Calculated properties

With PET-OMat-S (machine-learned potential), we obtain for Cr3Fe5 (Cmmm) a volume of 11.0 Å³ per atom.
Calculations on magnesium aluminum phosphide (Mg3Al2P4) (C2/c) (external pressure of 1.5 GPa) with HSE06 yield a volume of 19.3 Å³ per atom.
Calculations on potassium barium bismuth oxide (KBa2BiO5) (Immm) (under biaxial strain of -1% in the (010) plane) with SG4 yield a volume of 18.4 Å³ per atom.
With MACE-MPA-0 (machine-learned potential), we obtain for the Ti-Sn compound Ti2Sn (P63/mmc) a volume of 18.2 Å³ per atom. In the lab, Ti2Sn (P63/mmc) shows a volume of 17.81 Å³/atom (diffraction).
With r2SCAN, we obtain for AuInSnTe4 (I-4) a volume of 34.6 Å³ per atom.
With PET-OMat-S (machine-learned potential), we obtain for BaPd2S4 (P21/m) (-1.6% biaxial strain in the (001) plane) a volume of 22.6 Å³ per atom.
Calculations on RbK4AgAs2 (R-3m) with HSE06 yield a volume of 33.5 Å³ per atom.
Calculations on hafnium cobalt germanide (HfCoGe) (Pnma) (uniaxial [010] strain of +0.5%) with r2SCAN yield a volume of 14.9 Å³ per atom.
With r2SCAN, we obtain for B2 CoFe a volume of 11.4 Å³ per atom. Experiment gives it a volume of 11.66 Å³/atom (diffraction).
With r2SCAN, we obtain for InAl2B2BiSb4 (Imm2) a volume of 25.8 Å³ per atom.
With PBEsol, we obtain for the Cr-Ir compound CrIr4 (I4/m) a volume of 13.5 Å³ per atom.
With EAM (force field), we obtain for Fe2Co4Pd (R3m) a volume of 12.0 Å³ per atom.
Calculations on Sr2CuPBi (P21/m) with HISS yield a volume of 30.3 Å³ per atom.
Calculations on Co2Pd3Ni (C2/m) with EAM (force field) yield a volume of 13.2 Å³ per atom.
With PET-MAD-S 1.6 (machine-learned potential), we obtain for hafnium zirconium titanium oxide (Hf2ZrTiO8) (Pm) (uniaxial [001] strain of +3%) a volume of 19.3 Å³ per atom.
Calculations on In4GaSb4As (I-4m2) with MACE-MPA-0 (machine-learned potential) yield a volume of 33.5 Å³ per atom.
With MACE-MPA-0 (machine-learned potential), we obtain for SrIr2In9 (P6/mmm) (-1.2% biaxial strain in the (11-20) plane) a volume of 24.7 Å³ per atom.
With r2SCAN, we obtain for CdHg4Se3STe (C2221) (under biaxial strain of +1% in the (010) plane) a volume of 29.9 Å³ per atom.
Calculations on Sc2CuAgO4 (C2/m) with PBEsol yield a volume of 13.1 Å³ per atom.
Calculations on tungsten cobalt silicide (WCo3Si5) (I-4m2) (under biaxial strain of +1.6% in the (001) plane) with r2SCAN yield a volume of 13.4 Å³ per atom.
Calculations on antiperovskite Ba3SnO (Pm-3m) (under biaxial strain of +1.2% in the (110) plane) with LDA yield a volume of 30.8 Å³ per atom. Experimentally, unstrained Ba3SnO (Pm-3m) has a volume of 32.34 Å³/atom (diffraction).
Calculations on V3N (P-6m2) with PBEsol yield a volume of 11.1 Å³ per atom.
Calculations on potassium copper selenide (KCuSe) (P4/nmm) with r2SCAN yield a volume of 22.8 Å³ per atom. Experimentally, KCuSe (P63/mmc) has a volume of 24.06 Å³/atom (diffraction).
With r2SCAN+rVV10, we obtain for C5Br8F4N2O (C2/c) a volume of 19.5 Å³ per atom.
Calculations on lanthanum cobalt copper carbide (LaCo3CuC) (P6/mmm) with r2SCAN yield a volume of 12.6 Å³ per atom.
Calculations on Sb2Se3S (Cm) with r2SCAN+D3(BJ) yield a volume of 26.6 Å³ per atom.
With HSE06, we obtain for InGa2Al3N6 (P3m1) a volume of 11.5 Å³ per atom.
Calculations on Sr2AuAsO6 (C2/m) with r2SCAN yield a volume of 13.2 Å³ per atom.
Calculations on the Ti-Nb-Fe-Ru compound Ti6Nb3FeRu2 (Cmmm) (uniaxial [100] strain of -1.5%) with PBEsol yield a volume of 15.2 Å³ per atom.
With PBEsol, we obtain for cerium iridium cobalt silicide (CeIrCoSi2) (F222) a volume of 15.7 Å³ per atom.
With r2SCAN, we obtain for tungsten molybdenum chromium carbide (W2Mo2CrC5) (Amm2) a volume of 10.0 Å³ per atom.
Calculations on V10MnCuSi4 (I-42m) (at 10 GPa) with BEEF-vdW yield a volume of 12.1 Å³ per atom.